Calculated properties

Calculations on TaNb (space group Fd-3m) with DFT-PBEsol yield an elastic tensor component C44 of 49.96 GPa, a polarization-averaged intraband plasma energy of 9.032 eV, an orientationally averaged ρλ figure of merit of 4.058 10⁻¹⁶ Ω m², a ν_H of 0.368, a polycrystalline P-wave velocity of 4.582 km s⁻¹ and a polycrystalline transverse sound velocity of 2.095 km s⁻¹.
With HSEsol, we obtain for MgNbCo2 (space group P4/mmm) a volume of 14.7 A^3/atom.
Calculations on Mg2BiN (space group R-3m) with DFT-PBEsol yield a B_0 of 74 GPa.
Calculations on Cu3TaS2Te2 (space group Cmm2) (+1.5% uniaxial strain along [010]) with DFT-PBEsol (remark: without LO-TO splitting) yield a highest optical phonon frequency at Γ of 403 cm-1.
Calculations on Hf3C2N (space group P-3m1) (+3.6% shear deformation between [0001] and [1-100]) with vdW-DF-C09 yield a density of states within about 0.2 eV of the Fermi energy of 0.159 states/eV per atom, an energy difference ΔE with respect to the unstrained lattice of 10.49 meV/atom and a τ_shear of 7.758 GPa.
With DFT-HSE06, we obtain for InSc2N3 (space group I-4m2) (in the unit cell of InGa2N3) a calculated direct gap E_g,dir of 3.509 eV.
With DFT-r2SCAN, we obtain for Cs3Ag2Cl2Br3 (space group I4/mmm) an average ε_∞ of 2.884, a n_avg (long-wavelength limit, mean over directions) of 1.698 and a birefringence (n_e − n_o) of -0.033.
With DFT (LDA), we obtain for MgPbHgSnTe4 (space group P2/m) a calculated band-gap energy of 0.00 eV.
With r2SCAN+D3(BJ), we obtain for aluminium sulphide (space group Cm) a volume of 19.4 A^3/atom.
With DFT-r2SCAN, we obtain for In4N3P (space group P3m1) a mass density of 6.209 g/cm3, a mean nearest-neighbour distance of 2.209 Å, a unit-cell parameter a of 3.679 Å, a unit-cell edge length c of 12.14 Å and an avg. 1NN shell distance (In site) of 2.202 Å.
With DFT (LDA), we obtain for Cs2PbClBr5 (space group I4mm) a volume of 32.0 A^3/atom.
With vdW-DF3-opt1, we obtain for ramsdellite titania (biaxially strained by +2.4% in the (100) plane) a calculated direct gap E_g,dir of 2.634 eV. Experiment gives unstrained TiO2 (anatase, I41/amd) a smallest direct gap of 3.98 eV (experiment quoted from earlier work).